Computed values

[PBE] MnCoPd2 (110) surface (Pmmm), d_slab = 6.7 Å: magnetization M = 1.67 μ_B/atom
[PBEsol] CoNiGeSi (100) surface (P21), d_slab = 4.5 Å: surface energy σ = 1.21 J m-2
[PBEsol] Ga2AlAs3 (010) surface (Imm2), d_slab = 12.1 Å: surface energy σ = 0.67 J m-2
[LDA] yttrium orthotantalate (YTaO4) (P2/c), (010) surface plane, d_slab = 16.1 Å: surface energy σ = 0.96 J m-2
[PBEsol] Ti2ZnSi (110) surface (Pmmm), d_slab = 6.7 Å: calculated E_g = 0.00 eV
[PBEsol] CdHgZn2S4 (P3m1): calculated maximum gap around the Fermi energy = 0.674 eV, calculated energy of the lowest unoccupied state relative to the highest occupied state = 0.674 eV
[r2SCAN] cubic indium mononitride, silicon-for-indium substitution, 1/16 substitution: lattice parameter a = 4.956 Å, mean dopant–neighbour distance over the 4 closest atoms = 1.797 Å, ΔV/V (per-atom volumes) = -2.901 %
[PBE] ReFe3 (P63/mmc), Ti substituting for Re, 16.7% Ti: lattice parameter a = 5.083 Å, cell parameter along the c axis = 4.069 Å, mean dopant–neighbour distance over the 12 closest atoms = 2.559 Å, ΔV/V (per-atom volumes) = 0.530 %
[PET-MAD-S 1.6 (machine-learned potential)] copper indium ditelluride (CuInTe2) (P3m1): formation energy from the elements = -0.32 eV per atom [experiment: CuInTe2 (I-42d): formation enthalpy = -107.1 kJ/mol]
[HSE06@PBE] columbite-type tin(IV) oxide (100) surface, d_slab = 9.6 Å: calculated smallest valence-to-conduction band gap at the same k-point = 2.595 eV [experiment: SnO2 (Pbcn): band gap = 3.79 eV (film, (100) face, optical transmittance)]
[PBE+D3(BJ)] diarsenic triselenide (As2Se3) (P21/c), two-dimensional structure, thickness of 2 layers: calculated smallest valence-to-conduction band gap at the same k-point = 1.305 eV [experiment: bulk As2Se3 (phase not stated): smallest direct gap = 2.0 eV (single crystal, 300 K, optical absorption)]
[PET-MAD-S 1.6 (machine-learned potential)] CoSbS (Pbca), (001) surface, 11.5 Å film: surface energy σ = 0.90 J m-2
[r2SCAN+D3(BJ)-ATM] SrRuO3 (Imma), F substituting for O (5-fold site), 1 in 18: density of electronic states g(E) within roughly 0.4 eV on either side of the Fermi level = 0.303 states/eV per atom, spin polarisation near the Fermi level = -85.18 %, total spin moment per cell = 11 μB, largest atomic spin magnetic moment = 1.109 μB
[HSE06@PBE] GeSiO4 (P21/c), (010) surface, 8.7 Å film: calculated smallest valence-to-conduction band gap at the same k-point = 4.585 eV
[AM05] MgCd2HgSe4 (Cm): formation energy from the elements = -0.67 eV per atom
[PBE] MgZnO2 (C2/m): lattice parameter a = 10.07 Å, b = 3.038 Å, cell parameter along the c axis = 5.249 Å, calculated density = 5.108 g/cm^3, mean nearest-neighbour distance = 2.134 Å, conventional unit cell angle β = 100.0 deg